First-principles data

In experiments on Fe2O3 (R-3c), the formation enthalpy is -824.2 kJ/mol (α, 298 K). Calculations on alpha-Fe2O3 (space group R-3c) with revTPSS yield a formation enthalpy of -1.29 eV atom⁻¹. With HSEsol, we obtain for chalcopyrite copper gallium sulfide a formation enthalpy of -0.76 eV atom⁻¹. Measurements on LaSe (Fm-3m) find a formation enthalpy of -398.5 kJ/mol (298.15 K, derived from measured atomisation enthalpy, Knudsen effusion mass spectrometry). With SCAN, we obtain for rock-salt lanthanum monoselenide a formation enthalpy of -2.20 eV atom⁻¹. With vdW-DF-cx, we obtain for sodium indate (space group R-3m) a formation enthalpy of -1.74 eV atom⁻¹. Calculations on barium pentatitanate (space group P2_1/c) with r²SCAN+D3 yield a formation enthalpy of -3.39 eV atom⁻¹. With GGA-PBE, we obtain for MgAgAs-type hafnium nickel tin a formation enthalpy of -0.62 eV atom⁻¹. As measured, V4O7 (P-1) has a formation enthalpy of -631 kcal/mol (298 K). With r²SCAN+D4, we obtain for tetravanadium heptoxide (space group P-1) a formation enthalpy of -2.72 eV atom⁻¹. Measurements on As2O5 (P212121) find a formation enthalpy of -221.1 kcal/mol (298 K). Calculations on orthorhombic arsenic pentoxide with rVV10 yield a formation enthalpy of -1.09 eV atom⁻¹. Calculations on niobium triselenide (space group P2_1/m) with BLYP (remark: it relaxed far from the starting structure) yield a formation enthalpy of -0.62 eV atom⁻¹. In the lab, LiNbO3 (R3c) shows a formation enthalpy of -1338 kJ/mol. Calculations on ferroelectric lithium niobate (space group R3c) with B3LYP yield a formation enthalpy of -2.85 eV atom⁻¹. Experiment gives SiAs2 (Pbam) a formation enthalpy of -11.1 kJ/mol, or -0.03835 eV/atom (298 K, direct synthesis drop calorimetry). Calculations on pyrite-type SiAs2 (space group Pa-3) with GGA-PBE yield a formation enthalpy of 0.04 eV atom⁻¹. In experiments on MgWO4 (P2/c), the formation enthalpy is -2.495 eV/atom (298 K). With BLYP, we obtain for wolframite-type MgWO4 (space group P2/c) a formation enthalpy of -2.61 eV atom⁻¹. With revPBE, we obtain for CaCuP2O7 (space group P2_1/c) a formation enthalpy of -2.03 eV atom⁻¹. When CuH (P63mc) is measured, the formation enthalpy is 5.1 kcal/mol (298 K). With vdW-DF2, we obtain for copper hydride (space group P6_3mc) a formation enthalpy of 0.19 eV atom⁻¹. Calculations on K3Ta2AsS11 (space group Cc) with PBE0 yield a formation enthalpy of -0.94 eV atom⁻¹. Calculations on Ga4SnSe7 (space group Pc) with HSE06, corrected for spin-orbit coupling yield a formation enthalpy of -0.67 eV atom⁻¹.